DFT results

| Formula | Space group | Case | Method | Remark | Result | observed |
|---|---|---|---|---|---|---|
| GeSb2S4 | - | sheet | LDA | doubtful | IP 6.05 eV | - |
| L12 triiron aluminide | - | (111)-layered antiferromagnetic order | WC | doubtful: it includes the strain energy of another functional's geometry | energy relative to the ferromagnetically initialized state 141.3 meV per Fe atom | - |
| GeSi₅N₈ | R-3m | - | AM05 | - | effective mass of electrons 0.33 m₀ | - |
| HfGe₂SiO₈ | C2/m | - | LDA | - | effective mass of electrons 0.38 m₀ | - |
| rocksalt rubidium iodide | Fm-3m | at 3 gigapascals | GGA-PBEsol | - | effective mass of electrons 0.29 m₀ | RbI (Fm-3m) at ambient pressure: electron mass 0.365 mₑ (the bare band mass, the polaron's being 0.72) |
| SiGe | P-6m2 | +2.4% biaxial strain in the (10-10) plane | LDA | - | volume 21.4 Å3/atom | - |
| phosphorus trioxide | P-3m1 | at 3 gigapascals | GGA-PBE | - | volume 10.7 Å3/atom | P2O3 (P21/m) at ambient pressure: volume 16.60 Å³/atom (diffraction) |
| HfSnS₂Se₂ | - | ultrathin sheet, -2% in-plane uniaxial strain perpendicular to the shortest lattice vector | GGA-PBE | - | strain energy 2.645 meV per atom; in-plane uniaxial stress (+ tensile, − compressive) -0.802 N/m | - |
| SnSi₅C₄Ge₂ | P3m1 | +1.5% (10-10) biaxial strain | PET-OMAD-S (machine-learned potential) | - | volume 14.5 Å3/atom | - |
| laffittite (AgHgAsS₃) | - | - | GGA-PBE | - | m_h* (harmonic average over directions) 1.159 m₀ | - |
| dititanium nitride | P-3m1 | - | GFN1-xTB (tight binding) | - | volume 12.1 Å3/atom | Ti2N (I41/amd): volume 12.58 Å³/atom (diffraction) |
| GdIrGe | Pnma | - | PBE+U | - | formation enthalpy -0.86 eV per atom | - |